V_{Al}⁰ in ordered CuAl₀.₅Ga₀.₅O₂ in P3̄m1 (32-atom cell) was studied in GGA-PBEsol, where its total spin magnetic moment of the cell equals 3 μ_B and its highest spin magnetic moment among all atomic sites equals 0.236 μ_B.
Within GGA-PBEsol, the (110) surface of TiSnS4 in Imma (10.0 Å film) is found to have a surface energy of 0.33 J m⁻².
Within LDA (VWN), the (110) surface of Cu in Fm-3m (7.6 Å film) (remark: doubtful) is found to have a density of states N(E) averaged over approximately E_F ± 0.2 eV of 0.385 states/eV per atom.
Within PBE+D3, Ge_{Ga} (site 3 of 4) in ordered GaSb₀.₂₅As₀.₇₅ in P3m1 (1 in 16) (remark: doubtful) is found to have a total spin magnetic moment of the cell of 0.001 μ_B and a highest spin magnetic moment among all atomic sites of 0.000 μ_B.
Within GGA-PBE, the (010) face of ordered Hf₀.₅Ti₀.₅Si in P2₁/m (5.6 Å film) is found to have a workfunction of 3.94 eV.
ordered W₀.₅Mo₀.₅O₃ in Pm was studied in vdW-DF-C09 (remark: doubtful), where its m_h* (harmonic average over directions) equals 1.685 m_e.
The (001) surface of beta-TaNO in P21/c (5.1 Å film) was studied in HSEsol, where its computed smallest valence-to-conduction band gap at the same k-point equals 2.980 eV. In the lab, bulk TaNO (P21/c) shows a smallest direct gap of 2.67 eV (powder, optical).
Cs₂ScInF₆ in Fm3̄m was studied in PET-MAD-S 1.6 (machine-learned potential), where its enthalpy of formation equals -3.33 eV atom⁻¹.